BrCl2La in #6 by r²SCAN (remark: doubtful) -> hole effective mass m_h* harmonically averaged over directions 1.797 m₀
Ag2InScO4 in P-3m1, +2% biaxial strain in the (0001) plane by PBEsol -> lattice strain perpendicular to the (0001) planes -1.068 %
Mg2Te5Zn3 in #44 by PW91 -> theoretical band-gap energy 1.66 eV
LaNiHgSi in Cmmm, -1% biaxial strain in the (001) plane by PBE -> mean atomic volume 20.6 Å³ per atom
BrIRb2 in #123 by PBE -> mean atomic volume 41.1 Å³ per atom
Mg5ZnO6 in P31m, at 15 GPa by HSE06@PBE -> theoretical minimum direct energy gap 5.207 eV
Ge2SiSn3 in #156 by PBE -> mean atomic volume 29.3 Å³ per atom
NiAuAgPb in R-3m, at 5 GPa by PBE -> unit cell dimension a 4.634 Å, c 22.59 Å, volumetric mass density 13.53 g/cm³, mean nearest-neighbor separation 2.749 Å, average distance from the Ni site to its 8 nearest neighbors 2.785 Å
W2SSe3 in P3m1, -0.75% uniaxial strain along [1-100] by r2SCAN+D3(BJ) -> mean lateral strain ε_lat 0.140 %
InLaSeTe in #160 by MACE-MPA-0 (machine-learned potential) -> elastic tensor component C44 19.06 GPa, ν_H 0.257, longitudinal wave velocity of the polycrystalline aggregate 3.214 km/s, transverse sound velocity v_t of the polycrystalline aggregate 1.838 km/s, Θ_D (elastic) 185.4 K
Hf3O8Si in #25, on the lattice of Hf3TiO8 by BLYP -> theoretical band-gap energy 2.44 eV
CoSbS in P213, -2.4% biaxial strain in the (001) plane by PW91 -> electron effective mass 4.16 m₀
barium ferroniobate in #123 by PBEsol (remark: not the ground state) -> density of states within about 0.2 eV of the Fermi energy 0.244 states/eV per atom, DOS spin polarization near E_F -42.33 %, maximum local spin moment 3.292 μB
AlBN2 in P-6m2 by PBE0 -> theoretical minimum direct energy gap 4.342 eV
GeSc2SeTe3 in #160 by vdW-DF -> heat of formation -1.06 eV atom⁻¹
BiSbTe3, sheet by PBE+D3 -> theoretical band-gap energy 0.81 eV
S8Ti2VW in #35, +2.4% biaxial strain in the (001) plane by PET-MAD-S 1.6 (machine-learned potential) -> mean atomic volume 19.2 Å³ per atom
GeSi2O6 in C2, -1.5% uniaxial strain along [001] by rigid-ion Morse (force field) -> mean atomic volume 13.6 Å³ per atom
Co3Si4W in #146 by SevenNet-l3i5 (machine-learned potential) -> incompressibility 202 GPa
MnFe2Ni9 in P-3m1 by PET-OMat-S (machine-learned potential) -> polycrystalline shear modulus in the Voigt-Reuss-Hill approximation 93.89 GPa, VRH Young's modulus 239.7 GPa, elastic tensor component C11 331.8 GPa, elastic tensor component C12 115.5 GPa, elastic tensor component C13 88.67 GPa, elastic tensor component C33 358.5 GPa
HfGeO4 in I41/a by r²SCAN -> mean atomic volume 10.3 Å³ per atom [experiment: volume 10.34 Å³/atom (diffraction)]
AlInN8Y6 in #12, +1.5% uniaxial strain along [100] by PBEsol -> unit cell dimension a 22.00 Å, b-axis length 3.371 Å, c 5.829 Å, volumetric mass density 6.073 g/cm³, mean nearest-neighbor separation 2.335 Å, shortest Al–X distance (X in the first shell) 2.211 Å
GaAlS3 in R-3 by optB86b-vdW -> theoretical minimum direct energy gap 1.860 eV
NaCl-type neodymium monosulfide, -1.2% uniaxial strain along [001] by PBE -> theoretical band-gap energy 0.00 eV [experiment: unstrained NdS (NaCl type, Fm-3m): band gap 0 eV (a metal, no gap)]
TaNbN2 in C2, -1.2% uniaxial strain along [100] by PBE0@PBE -> theoretical band-gap energy 1.76 eV
manganese(III) orthophosphate in #63, +1% biaxial strain in the (001) plane by PBEsol (remark: doubtful: it includes the strain energy of another functional's geometry) -> energy relative to the unstrained structure 2.430 meV/atom
In2GaAlS6 in Cm by PBEsol -> volumetric mass density 3.955 g/cm³, mean nearest-neighbor separation 2.382 Å, unit cell dimension a 13.06 Å, b-axis length 3.653 Å, c 10.01 Å, β (conventional cell) 114.1 °
Ni6O8Zn in #2 by PBE+U -> heat of formation -0.90 eV atom⁻¹
InN6Sc5 in #10 by PW91 -> electron effective mass 0.29 m₀
La2Pd2ZnSn in Pc, +2.4% biaxial strain in the (100) plane, other dimensions held by PBEsol -> mean nearest-neighbor separation 2.748 Å, shortest La–X distance (X in the first shell) 3.034 Å, longest La bond length in the first coordination shell 4.050 Å
C5Hf8 in #166 by r²SCAN -> heat of formation -0.94 eV atom⁻¹
FeHS2 in #63 by LDA (VWN) (remark: doubtful) -> density of states within about 0.2 eV of the Fermi energy 0.734 states/eV per atom